formula & space group & case & method & remark & result & measured \\
\hline
Sc$_{3}$BiTe$_{2}$ & I4/mmm & (0 0 1) surface, 8.8 Å film & r2SCAN & - & γ$_{surf}$ 0.4 J/m² & - \\
VNi$_{3}$Se$_{4}$ & P$\bar{4}$3m & Cr substitutional on Ni, 1 in 12 & optB88-vdW & - & DOS near E$_{F}$ (about ±0.4 eV) 0.799 states/eV per atom; spin polarization near E$_{F}$ -4.83 %; total spin moment m$_{s}$ of the cell 0.600 μB; largest single-site spin moment (m$_{max}$) 1.861 μB & - \\
MnTa$_{2}$S$_{6}$ & C2/m & - & rVV10 & - & frequency of the lowest Γ-point optical mode (negative values denote imaginary frequencies) 22.92 cm⁻¹ & - \\
YSc2Al & P4mm & - & r2SCAN & - & formation energy per atom -0.2 eV atom⁻¹ & - \\
LaPd8Cu4 & C2/m & neutral Pd interstitial, 26-atom cell & r2SCAN & - & largest host-atom relaxation distance 2.585 Å & - \\
ordered FeGe$_{0.5}$Si$_{0.5}$ & P4/mmm & Sb substitutional on Si, 1 in 8 & LDA & doubtful: it includes the strain energy of another functional's geometry & ΔE$_{sub}$ 2.9 eV & - \\
Ni$_{2}$Ge & P6$_{3}$/mmc & - & TM & - & DOS near E$_{F}$ (about ±0.4 eV) 0.577 states/eV per atom & - \\
Ag$_{4}$Cd$_{2}$SiGeS$_{4}$Se$_{4}$ & Amm2 & - & LDA & doubtful: it includes the strain energy of another functional's geometry & alloy formation enthalpy from the Fmm2 parent compounds Ag$_{2}$CdSiS$_{2}$Se$_{2}$ and Ag$_{2}$CdGeS$_{2}$Se$_{2}$ 0.810 meV/atom & - \\
PtPd2Ni5Ge8 & Pm & Li substituting for Pd (next to 6 Ge, 2 Ni and 2 Pt), 1 in 4 & PBEsol & - & DOS near E$_{F}$ (about ±0.4 eV) 0.326 states/eV per atom & - \\
Ca2Zn3Ga4Sn & P-4m2 & neutral Sn-on-Ca antisite, 30-atom cell & EV93 & - & DOS near E$_{F}$ (about ±0.4 eV) 0.260 states/eV per atom & - \\
alpha-cristobalite GeO2 & P41212 & Ni substituting for Ge, 1 in 8 & PBEsol & doubtful & calculated maximum bandgap in the neighbourhood of the Fermi energy 1.357 eV & undoped GeO2 (amorphous): optical gap = 5.6 eV (absorption edge, fused glass) \\
CoPtNi2 & P4/mmm & - & SevenNet-0 (machine-learned potential) & - & compression modulus 210 GPa & - \\
SrHg$_{2}$In$_{2}$ & I4/mmm & (1 0 0) surface, 4.6 Å film & r2SCAN & - & work function 3.9 eV & - \\
ScAgZn$_{2}$ & F$\bar{4}$3m & (1 1 0) surface, 9.0 Å film & r²SCAN+SOC & doubtful: it includes the strain energy of another functional's geometry & γ$_{surf}$ 1.2 J/m² & - \\
alpha-quartz SiO2 & P3221 & - & rigid-ion Morse (force field) & - & volume 13 Å³/atom & volume = 12.58 Å³/atom (diffraction) \\
Nb$_{9}$Mo$_{7}$ & Pm$\bar{3}$m & Pb substitutional on Mo (site 2 of 3), 1 in 14 & PBEsol & - & DOS near E$_{F}$ (about ±0.4 eV) 0.717 states/eV per atom & - \\